Simulation summary

Experimentally, MnBaSb2 (I4/mmm) has an ordered moment of 3.95 μB (for Mn, at 4 K, by neutron diffraction, on a single crystal). According to PBE, MnBaSb₂ (No. 139) (uniaxially strained by +1.5% along [110]) has a largest atomic spin magnetic moment of 4.196 μB.
At the PBE level, Mn₂BiScO₆ (No. 146) (+3.6% strain along [0001], no Poisson relaxation) shows a largest atomic spin magnetic moment of 3.567 μB.
According to PBE+U, Ni₃CoLa₈O₁₇ (No. 5) has a largest atomic spin magnetic moment of 1.700 μB.
At the PBE level, FeLi₂O₃ (No. 36) shows a largest atomic spin magnetic moment of 2.707 μB.
According to PBEsol, FeRuBi₂O₆ (No. 146) has a largest atomic spin magnetic moment of 3.598 μB.
At the PBE level, Fe₄CaP₂ (No. 136) shows a largest atomic spin magnetic moment of 0.950 μB.
At the PBEsol level, Sn₂CdMnO₆ (No. 146) (with the lattice vectors of CaCdSn₂O₆) shows a largest atomic spin magnetic moment of 4.554 μB.
According to r²SCAN, WHfEuAgO₆ (No. 216) has a largest atomic spin magnetic moment of 6.515 μB.